Calculations on the (100) Ba4PdSb2 surface (I-42d) with r2SCAN meta-GGA yield an IP of 3.07 eV.
Calculations on the (11-20) SiBCP surface (R3m) with r2SCAN+rVV10 yield an IP of 5.40 eV.
Calculations on the (100) surface of InAl2F7 (Pmc21) with r2SCAN meta-GGA yield an IP of 4.75 eV.
With r2SCAN meta-GGA, we obtain for the (100) Cs2NaErF6 surface (Fm-3m) (remark: 4f levels left out) an IP of 6.95 eV.
With r2SCAN meta-GGA, we obtain for the (10-14) ScIn(BO3)2 surface (R-3) an IP of 7.07 eV.
With r2SCAN meta-GGA, we obtain for the (100) surface of Cu2HgSiTe2S2 (C2) an IP of 4.82 eV.
With r2SCAN meta-GGA, we obtain for the (311) BiNi2O4 surface (Fd-3m) an IP of 4.75 eV.
With r2SCAN+rVV10, we obtain for the (0001) MgNiO3 surface (R-3) (spin-unpolarized) an IP of 7.64 eV.
With r2SCAN meta-GGA, we obtain for the (100) MgAs4 surface (P21/c) an IP of 4.24 eV.
With DFT-LDA, we obtain for the (11-20) surface plane of BaNiO3 (barium nickelate) (P63cm) (spin-unpolarized) an IP of 3.83 eV.
With r2SCAN+rVV10, we obtain for the (110) orthorhombic beryllium silicon nitride surface (Pna21) an IP of 5.52 eV.
Calculations on the (001) Ba3Sn2O5S2 surface (I4/mmm) with r2SCAN+rVV10 yield an IP of 5.47 eV.
Calculations on the (10-14) YScN2 surface (R-3m) with r2SCAN meta-GGA yield an IP of 3.42 eV.
With r2SCAN+rVV10, we obtain for the (10-1) surface of Ti2TeO6 (C2) an IP of 6.45 eV.
With r2SCAN meta-GGA, we obtain for the (100) surface of KV4O10F (Cmc21) an IP of 6.77 eV.
With r2SCAN meta-GGA, we obtain for the (112) CuAu-ordered GaAlN2 surface an IP of 5.85 eV.
With r2SCAN+rVV10, we obtain for the (001) CuAl3P2Se2 surface (P-4m2) an IP of 6.14 eV.
Calculations on the (001) MgSb2Se2S2 surface (Pnma) with r2SCAN meta-GGA yield an IP of 5.94 eV.
With r2SCAN meta-GGA, we obtain for the (130) CsHgScTe3 surface (Cmcm) an IP of 4.74 eV.
Calculations on the (111) surface plane of Cs2SnI6 (cesium tin(IV) iodide) (Fm-3m) with r2SCAN meta-GGA yield an IP of 5.94 eV. As measured, Cs2SnI6 (Fm-3m) has an ionisation energy of 5.92 eV (approximate value, X-ray photoelectron spectroscopy).
Calculations on the (001) K2NaAgAl4S8 surface (P21/c) with r2SCAN+rVV10 yield an IP of 5.21 eV.
With r2SCAN+rVV10, we obtain for the (001) Hg3Re8Se16 surface (P-1) an IP of 5.16 eV.
Calculations on the (010) KZnInSbAs surface (Pnma) with r2SCAN+rVV10 yield an IP of 4.22 eV.
Calculations on the (201) Ba2HfTe2Se2 surface (Pbam) with r2SCAN+rVV10 yield an IP of 4.46 eV.
Calculations on the (100) surface of K5CuO2(O2) (P212121) with r2SCAN+U yield an IP of 2.16 eV.
Calculations on the (110) cubic gallium phosphide surface with r2SCAN meta-GGA yield an IP of 5.54 eV. When the (110) surface of GaP (F-43m) is measured, the ionisation energy is 6.01 eV ((110) face).
Calculations on the (101) surface plane of CsPO3 (cesium metaphosphate) (P-421c) with r2SCAN meta-GGA yield an IP of 6.21 eV.